Computed values

MAX-phase GaNTi2, substitutional Ag impurity at the Ti site (Ag(Ti)), 1/16 substitution / DFT (PBEsol) / average DOS within approximately ±0.4 eV of the Fermi level: 0.405 states/eV per atom
Mg2S5SeZn4 (space group No. 8) / HISS / computed maximum bandgap in the neighbourhood of the Fermi energy: 3.825 eV / computed occupied-unoccupied gap: 3.825 eV
Cr3C2 (space group R-3c), (0001) surface, 9.1 Å film / r2SCAN meta-GGA / work function φ: 5.63 eV
TaWS3Se (space group Cm), sheet, 3 layers / rVV10 / cleaving energy: 0.50 J/m^2
Ruddlesden–Popper Ba3O7Sn2, substitutional vanadium impurity at the Sn site, 1/4 substitution / DFT (PBEsol) / net spin magnetisation per cell: 1 μB / largest local magnetic moment (spin contribution): 0.781 μB
hexagonal OZr / r2SCAN meta-GGA / cell parameter a: 5.284 Å / c-axis length: 3.193 Å
Gd2Au2Sn (space group P4/mbm), Bi substituting for Sn, 1 in 6 / r2SCAN meta-GGA / average DOS within approximately ±0.4 eV of the Fermi level: 0.475 states/eV per atom / spin polarization ratio near the Fermi energy: -2.57 % / net spin magnetisation per cell: 86.94 μB / largest local magnetic moment (spin contribution): 7.120 μB
Ag2Al4Cu (space group No. 160), substitutional Sn impurity at the Al site (Sn(Al)) (next to 3 Ag, 6 Al and 3 Cu), 1/16 substitution / SOGGA / average DOS within approximately ±0.4 eV of the Fermi level: 0.342 states/eV per atom
ZnTa2O6 (space group Imm2) / DFT (PBEsol) / V/N: 12.0 Å³/atom [expt.: ZnTa2O6 (Pbcn): volume 11.32 Å³/atom (diffraction)]
SiTi5 (1 0 0) (space group No. 65), 5.9-Å-thick slab / PET-OMAD-S (machine-learned potential) / E_surf: 1.79 J/m^2
PbFCl-type FNdSe / HISS / largest local magnetic moment (spin contribution): 2.944 μB
AgCuHgS4Sn (space group No. 82), substitutional Mn impurity at the Cu site (Mn(Cu)), 1/8 substitution / DFT (PBEsol) (remark: doubtful: the moment doesn't fit the electron count, so bands are partly filled on this k-mesh) / net spin magnetisation per cell: 4.75 μB / largest local magnetic moment (spin contribution): 3.915 μB
Cd4CsP3 (space group No. 123), neutral P vacancy (V(P)) (4-fold site), 32-atom host supercell, chemical potentials taken from the elemental phases / TM (remark: doubtful: it includes the strain energy of another functional's geometry) / formation energy E_f: 1.64 eV
Mg3Se2Te (space group Cc) / HISS / computed electronic band gap: 3.61 eV
Ge2SeTe (space group P21/m) / rev-vdW-DF2 / ΔE_f: -0.16 eV atom⁻¹
MgNi5P2 (0 1 0) (space group No. 71), 6.4-Å-thick slab / BEEF-vdW / average DOS within approximately ±0.2 eV of the Fermi level: 0.891 states/eV per atom
Al3Pt5 (space group No. 55), substitutional Co impurity at the Pt site (Co(Pt)) (next to 5 Al and 7 Pt), 1/20 substitution / DFT (PBEsol) / substitution energy E_sub: 0.75 eV
GeNi3Te2 (space group No. 194), free-standing 2D crystal, 1-layer slab / rMS-RPBEl / average DOS within approximately ±0.2 eV of the Fermi level: 0.523 states/eV per atom
As2BaIrMn (1 0 0) (space group No. 119), 7.9-Å-thick slab / HSE06 hybrid DFT (remark: not the ground state) / total magnetic moment per atom: 0.72 μB/atom
ordered W0.75Mo0.25C, (100)-oriented slab, ~7 Å thick ({11-20} of the parent hexagonal lattice), outermost Mo replaced by V / DFT (PBEsol) / average nearest-neighbor distance ⟨d_NN⟩: 2.091 Å / z_max − z_min of the atomic positions: 5.568 Å / nearest-neighbour distance from a substitution site to the rest of the slab: 1.961 Å
Cr (space group Pm-3n), Ru substituting for Cr (12-fold site), 1 in 32 / r2SCAN meta-GGA / cell parameter a: 4.520 Å / average distance from the impurity site to the 12 nearest atoms: 2.560 Å / volume change per atom: 0.742 %
BaCaInZn (space group No. 216), substitutional Hf impurity at the Ca site (Hf(Ca)), 1/8 substitution / rev-vdW-DF2 (remark: doubtful: it includes the strain energy of another functional's geometry) / substitution energy E_sub: 1.70 eV
ilmenite-type LiNbO3 (space group R-3), Ga substituting for Li, 1 in 8 / r²SCAN+D3(BJ)-ATM / substitution energy E_sub: 3.96 eV
CuRhTi (1 1 0) (space group No. 107), 4.4-Å-thick slab / DFT (PBEsol) / work function φ: 4.51 eV